RhCo2 (P-6m2, no. 187) (under uniaxial strain of +1% in the [0001] direction) was studied in GGA-PBE, where its volume per atom equals 12.3 Å³ per atom.
Within GGA-PBEsol, TaW3Mo2 (Cm, no. 8) (under uniaxial strain of -1% in the [010] direction) is found to have a N(E) within ~0.2 eV of EF of 0.414 states/eV per atom, an energy difference ΔE with respect to the unstrained lattice of 1.804 meV atom⁻¹ and a uniaxial stress σ (positive in tension) of -3.439 GPa.
Within r²SCAN, face-centered cubic aluminum (at 4.5 GPa) is found to have a cell parameter a of 3.932 angstrom, a density of 2.949 g/cm³, an average nearest-neighbor distance ⟨dNN⟩ of 2.780 angstrom, a minimum first-shell distance around Al of 2.780 angstrom, a longest center-to-vertex distance in the Al coordination polyhedron of 2.780 angstrom and a volumetric change of -4.269 %. Measurements on Al (cubic, Fm-3m) at ambient pressure find a density of 2.7 g/cm³ (293 K). Measurements on Al (fcc, Fm-3m) at ambient pressure find a = 4.05 Å (298 K, X-ray diffraction).
ordered W0.5Mo0.5N (Pmm2, no. 25) ([010]–[100] shear strain: +6.75%) was studied in LAK, where its N(E) within ~0.2 eV of EF equals 0.523 states/eV per atom and its mean carrier speed at the Fermi energy equals 5.349 10⁵ m/s.
Within r²SCAN, Na2TaAsO6 (R-3, no. 148) is found to have a hole effective mass (harmonic mean over directions) of 2.170 m_e.
Within GW (G0W0@PBEsol), BaS (barium sulfide) (P63/mmc, no. 194) is found to have a theoretical smallest valence-to-conduction band gap at the same k-point of 3.704 eV. In experiments on BaS (NaCl type, Fm-3m), the smallest direct gap is 3.94 eV (single crystal, 2 K, direct gap at X point).
Within SCAN, Zr (zirconium) (Ibam, no. 72) (remark: doubtful: it includes the strain energy of another functional's geometry) is found to have an E − E_bcc of -86.38 meV atom⁻¹.
Within r²SCAN, In2AlAsSb2 (P3m1) (+2% biaxial strain in the (0001) plane) (remark: without LO-TO splitting) is found to have a maximum zone-center phonon frequency (no LO-TO splitting) of 313 cm-1.
HfSe2 (Pa-3) was studied in PET-OMAD-S+D3(BJ) (machine-learned potential), where its Debye temperature from elastic constants equals 217.4 K.
hexagonal Co2Ge (P63/mmc) was studied in r²SCAN, where its N(E) within ~0.2 eV of EF equals 0.897 states/eV per atom.
Within r²SCAN, defect chalcopyrite cadmium gallium selenide is found to have a volume per atom of 26.1 Å³ per atom. As measured, it has a volume of 25.28 Å³/atom (diffraction).
Within DFT-LDA, GaSb (P4/nmm) (on the lattice of AlSb) (remark: doubtful) is found to have a N(E) within ~0.2 eV of EF of 0.468 states/eV per atom and a mean carrier speed at the Fermi energy of 8.443 10⁵ m/s.